* 36H-SiC, +0.5% biaxial strain parallel to (0001): PET-OMAD-S+D3(BJ) (machine-learned potential) volume 10 Å³ per atom; vs expt.: unstrained SiC (P3m1): volume 10.33 Å³/atom (diffraction)
* monoclinic W₂O₅ (space group C2/c), -1% biaxial strain parallel to (001): PET-MAD-S 1.6 (machine-learned potential) volume 12 Å³ per atom
* rhombohedral Nb₃Mo₃SnGe (space group R3): PBEsol volume 16 Å³ per atom
* monoclinic Ag₂NiCu₂Al₅ (space group Cm): r2SCAN volume 15 Å³ per atom
* monoclinic CoPdNi₄ (space group C2/m), under uniaxial strain of +1.5% in the [100] direction: r2SCAN volume 11 Å³ per atom
* tetragonal Pb₂HfTiO₆ (space group P4/mmm), P4/mmm site ordering, fraction of unlike pairs = 33%: PET-MAD-S 1.6 (machine-learned potential) volume 13 Å³ per atom
* monoclinic C₂₆H₁₀F₄S₄ (space group P2₁/c), P = 0.5 GPa: r²SCAN+D3(BJ) volume 11 Å³ per atom; vs expt.: C26H10F4S4 (P21/c) at ambient pressure: volume 11.46 Å³/atom (113 K, diffraction)
* sigma-Ta2Al (space group P42/mnm), +2.4% biaxial strain in the (001) plane: r2SCAN volume 18 Å³ per atom
* orthorhombic Na₂CdBr₄ (space group Cmmm), under uniaxial strain of -2.25% in the [001] direction: rSCAN volume 29 Å³ per atom
* rhombohedral Sb₂Te₃ (space group R3̄c), under uniaxial strain of +2% in the [11̄00] direction: SevenNet-l3i5 (machine-learned potential) volume 38 Å³ per atom; vs expt.: unstrained Sb2Te3 (R-3m): volume 31.97 Å³/atom (302 K, diffraction)
* orthorhombic Co₅Al₆ (space group Immm), under uniaxial strain of +1.6% in the [100] direction: HSE12s volume 12 Å³ per atom
* InB6N4As3 (space group Imm2), -1.6% biaxial strain in the (010) plane: PET-OMAD-S (machine-learned potential) volume 10 Å³ per atom
* monoclinic Sr₂AuZn (space group P2₁/m), +0.75% biaxial strain parallel to (001): PET-MAD-S 1.6 (machine-learned potential) volume 30 Å³ per atom
* Li4MnTe4 (space group I-42m): HSE06 volume 28 Å³ per atom
* monoclinic Lu₂OS₂ (space group P2₁/c), P = 5 GPa: PET-MAD-S 1.6 (machine-learned potential) volume 17 Å³ per atom
* BaSnF6 (space group Fm-3m), -0.8% biaxial strain in the (111) plane: PET-MAD-S 1.6+D3(BJ) (machine-learned potential) volume 24 Å³ per atom
* Ag5Al6 (space group Immm): r2SCAN volume 17 Å³ per atom
* ethylene glycol (C₂H₆O₂): r²SCAN+rVV10 volume 7 Å³ per atom
* monoclinic Zr₈Co₄SnSb₃ (space group Cm): PET-OMat-S (machine-learned potential) volume 20 Å³ per atom
* rhombohedral RaMoF₆ (space group R3̄m), -1% biaxial strain parallel to (112̄0): r2SCAN volume 16 Å³ per atom
* Ag2SnSe3 (space group Cmc21), -4.5% biaxial strain in the (001) plane: PET-OMAD-S (machine-learned potential) volume 26 Å³ per atom
* rhombohedral C₄Cl₃CoO₄Si (space group R3): r²SCAN+D3(BJ) volume 19 Å³ per atom
* monoclinic K₄AuCuAsP (space group Cm), P = 1 GPa: PBEsol volume 26 Å³ per atom
* tetragonal FePtAgCu (space group I4̄m2): vdW-DF2 volume 16 Å³ per atom
* rhombohedral Mn₃NiSi₄ (space group R3): PBEsol volume 11 Å³ per atom
* orthorhombic Rb₄ZrTiSb₄ (space group I222): PBEsol volume 41 Å³ per atom
* PInO3 (space group Pnma): PBEsol volume 12 Å³ per atom
* tetragonal Sc₂Ag₂Cu₂MgIn (space group P4̄m2): r²SCAN+SOC volume 18 Å³ per atom
* orthorhombic Zr₃Ni₄Si₃Ge (space group Imm2), -3% biaxial strain parallel to (001): r2SCAN volume 14 Å³ per atom
* tetragonal Fe₂AgMg₃ (space group P4/mmm): HSE03 (remark: doubtful) volume 17 Å³ per atom
* PbSnHgSe3 (space group P21/m): SevenNet-0 (machine-learned potential) volume 31 Å³ per atom
* rhombohedral BSiPN₄ (space group R3): N12 volume 11 Å³ per atom